At the rMS-RPBEl level, trigonal barium disilicide (uniaxial [11-20] strain of -2.4%, laterally clamped) shows a density of states N(E) averaged over approximately EF ± 0.2 eV of 0.277 states/eV per atom, a mean Fermi speed of 5.677 10⁵ m/s, a strain energy of 6.037 meV atom⁻¹ and a uniaxial stress (tension positive) of -3.167 GPa. According to BEEF-vdW, TaHfCSb [P63mc] has a cell volume per atom of 16.7 Å³ per atom. At the PET-OMAD-S (machine-learned potential) level, MgTi5 [P-6m2] (at 15 GPa) shows a lowest optical-branch frequency at the BZ center (negative for an imaginary mode) of 27.61 cm^-1. According to r²SCAN+SOC, Sn3Ge2 [Imm2] has a calculated bandgap energy of 0.00 eV. According to r2SCAN meta-GGA, silver tantalate [C2/m] (remark: without LO-TO splitting) has a highest optical phonon frequency at Γ of 927 cm^-1. At the r²SCANh+SOC level, Ba2CuAgCd2S5 [Cm] shows a cell volume per atom of 23.8 Å³ per atom. According to r²SCAN+SOC, AlIn3P2Sb2 [Pmm2] (remark: doubtful: it includes the strain energy of another functional's geometry) has a formation energy of -0.30 eV/atom. According to DFT (PBEsol), GaO [Immm] (+4.5% biaxial strain in the (001) plane) has a maximum first-shell bond length around oxygen of 2.170 Å and a lattice strain Δd/d0 of the (001) planes of -2.507 %. According to r2SCAN meta-GGA, Ca4Sr2TeSe5 [C2] has an average distance between Te and its 6 nearest neighbours of 3.155 Å and an average distance between Se and its 6 nearest neighbours of 3.048 Å. At the PET-MAD-S 1.6 (machine-learned potential) level, AlGa2InSb4 [I-4] (uniaxial strain ε = +1% along [110]) (remark: without LO-TO splitting) shows a highest optical phonon frequency at Γ of 296 cm^-1. At the MVS level, MgCdSe2 [P-4m2] shows a calculated bandgap energy of 2.70 eV. At the HSE06 hybrid DFT level, W3Mo2Ta [P4/mmm] shows a calculated bandgap energy of 0.00 eV. According to HSE06 hybrid DFT, Sn2CuIn [P4/mmm] (on the lattice of Ag2CuIn) has a lowest optical-branch frequency at the BZ center (negative for an imaginary mode) of 38.24 cm^-1. According to r²SCAN+D3(BJ), ZrHfS2Te2 [Cm] has a lowest optical-branch frequency at the BZ center (negative for an imaginary mode) of 63.10 cm^-1. According to HSE06 hybrid DFT, W5Ta2Ti [I4/mmm] has a calculated bandgap energy of 0.00 eV. According to HSE03+SOC, IrHfCa [P4/nmm] has a density of states N(E) averaged over approximately EF ± 0.2 eV of 0.944 states/eV per atom. According to r2SCAN meta-GGA, RhGe2 [Fm-3m] (with the lattice vectors of RhSn2) has an avg. NN distance rNN of 2.748 Å and a mean bond length between the Ge site and its 4 nearest neighbours of 2.748 Å. At the DFT (PBEsol) level, RuTaN2 [Pmm2] shows a cell volume per atom of 10.6 Å³ per atom. At the PET-OMAD-S (machine-learned potential) level, LaCd2Ca [Fm-3m] shows an arithmetic mean of the Voigt and Reuss shear moduli of 18.16 GPa, a Hill-averaged Young's modulus of 47.64 GPa, a second-order elastic constant C11 of 54.68 GPa, a second-order elastic constant C12 of 35.74 GPa, a second-order elastic constant C44 of 28.05 GPa and a Poisson's ratio (Hill) of 0.311. According to rVV10, V3NbO10 [Pm] has a formation energy of -2.51 eV/atom. According to HSE06 hybrid DFT, PtCu2Ga [P4/mmm] has a cell volume per atom of 13.4 Å³ per atom. At the PET-OMAD-S (machine-learned potential) level, ReB2-type RuB2 [P63/mmc] (-1% uniaxial strain along [0001]) shows a cell volume per atom of 8.7 Å³ per atom. As measured, unstrained RuB2 (Pmmn) has a volume of 8.97 Å³/atom (diffraction). According to SG4, SnAg2F6 [P-31m] (remark: doubtful) has an average ε∞ of 2.968 and a n∞ (orientational average) of 1.723. At the DFT (PBEsol) level, YAuIn5 [P4/mmm] shows a bulk modulus of 67 GPa. At the SevenNet-l3i5 (machine-learned potential) level, NiAl4 [R-3m] shows a lowest optical-branch frequency at the BZ center (negative for an imaginary mode) of 71.96 cm^-1. At the r²SCAN+D3(BJ) level, Mo5S6Se4 [Cm] shows an a-axis length of 12.79 Å, a lattice constant b of 3.224 Å, a unit-cell parameter c of 14.45 Å, a density of 5.769 g/cm3, an avg. NN distance rNN of 2.429 Å and an interaxial angle β in the conventional cell of 107.4 °. According to r²SCAN+SOC, AlIn3P3N [Pmm2] has a calculated bandgap energy of 0.00 eV. According to r²SCAN+D3(BJ), copper metasilicate [Pmma] ((001) in-plane biaxial strain of +1%) (remark: not the ground state) has a maximum first-shell bond length around oxygen of 1.666 Å and a lattice strain Δd/d0 of the (001) planes of -1.346 %. At the r2SCAN meta-GGA level, lithium orthotantalate [C2/m] ((001) in-plane biaxial strain of -2%) shows a directionally averaged lattice thermal conductivity κL at 300 K of 9.306 W/(m K) and a κl,avg (300 K, no isotope scattering) of 9.344 W/(m K). According to mBEEF, AgCu [Pmmn] (with the lattice vectors of AuAg) has a calculated bandgap energy of 0.00 eV. According to DFT (PBEsol), WCoN2 [P63mc] (remark: not the ground state) has a formation energy of -0.23 eV/atom. According to r2SCAN meta-GGA, A15 tungsten (remark: doubtful) has a density of states N(E) averaged over approximately EF ± 0.2 eV of 0.330 states/eV per atom.